Computed values

| crystal | space group | case | experimental value | theory | result |
|---|---|---|---|---|---|
| AlGaNSb | Cc | C atom occupying a N lattice site, 1-in-8 replacement | - | r²SCAN | cell parameter a 7.546 Å; b lattice parameter 7.528 Å; lattice parameter c 6.301 Å; average distance from the impurity site to the 4 nearest atoms 1.997 Å; ΔV/V (per-atom volumes) 0.705 % |
| BrIn | Cmcm | - | a = 4.46, b = 12.39, c = 4.73 Å (diffraction, on the paper's own axes) | GGA-PBEsol | cell parameter a 4.472 Å; b lattice parameter 12.03 Å; lattice parameter c 4.499 Å |
| Al2CuY | C2/m | Ta atom occupying an Y lattice site (20-fold site), 1-in-9 replacement | - | r²SCAN | cell parameter a 9.394 Å; b lattice parameter 5.423 Å; lattice parameter c 8.844 Å; average distance from the impurity site to the 20 nearest atoms 3.228 Å; ΔV/V (per-atom volumes) -1.920 % |
| Zr3Te2 | I4/mmm | I substituting for Te, 1 in 10 | - | r²SCAN+D3(BJ) | cell parameter a 3.745 Å; lattice parameter c 18.17 Å; average distance from the impurity site to the 5 nearest atoms 3.003 Å; ΔV/V (per-atom volumes) 0.413 % |
| InO4Pd2 | C2/c | Zn atom occupying an In lattice site, 1-in-4 replacement | - | r²SCAN | cell parameter a 7.893 Å; b lattice parameter 10.11 Å; lattice parameter c 5.581 Å; average distance from the impurity site to the 8 nearest atoms 2.308 Å; ΔV/V (per-atom volumes) -0.714 % |
| AgNi4Zr | F-43m | Au atom occupying an Ag lattice site, 1-in-4 replacement | - | r²SCAN | cell parameter a 6.777 Å; average distance from the impurity site to the 16 nearest atoms 2.841 Å; ΔV/V (per-atom volumes) -0.013 % |
| body-centered cubic V | - | - | a = 3.024 Å (A2, 298 K), density = 6.09 g/cm³ (bcc, 293 K) | r²SCAN | cell parameter a 2.983 Å; crystallographic density Dx 6.371 g/cc; average nearest-neighbor distance ⟨dNN⟩ 2.584 Å; shortest nearest-neighbor distance 2.584 Å |
| Cu8Mg3Zr | P3m1 | Co atom occupying a Cu lattice site (site 1 of 4), 1-in-24 replacement | - | r²SCAN | cell parameter a 4.947 Å; lattice parameter c 8.031 Å; average distance from the impurity site to the 6 nearest atoms 2.476 Å; ΔV/V (per-atom volumes) 0.104 % |
| Ba2InSn | Cm | - | - | r²SCAN | cell parameter a 8.354 Å; b lattice parameter 4.823 Å; lattice parameter c 9.780 Å; crystallographic density Dx 4.473 g/cc; average nearest-neighbor distance ⟨dNN⟩ 3.197 Å; mean interatomic distance between indium and its 3 nearest neighbouring atoms 2.949 Å |
| BaIrRhSn2 | F222 | - | - | r²SCAN | cell parameter a 6.340 Å; b lattice parameter 6.341 Å; lattice parameter c 12.04 Å; crystallographic density Dx 9.194 g/cc; average nearest-neighbor distance ⟨dNN⟩ 2.808 Å; mean interatomic distance between iridium and its 4 nearest neighbouring atoms 2.615 Å |
| GaLiPtTi | P4/nmm | - | - | r²SCAN | cell parameter a 4.628 Å; lattice parameter c 5.616 Å; crystallographic density Dx 8.823 g/cc; average nearest-neighbor distance ⟨dNN⟩ 2.617 Å; mean interatomic distance between gallium and its 10 nearest neighbouring atoms 2.730 Å |
| As2Cu2Sr | P4/nmm | - | - | r²SCAN | cell parameter a 4.308 Å; lattice parameter c 10.03 Å; crystallographic density Dx 6.502 g/cc; average nearest-neighbor distance ⟨dNN⟩ 2.633 Å; shortest nearest-neighbor distance 2.445 Å |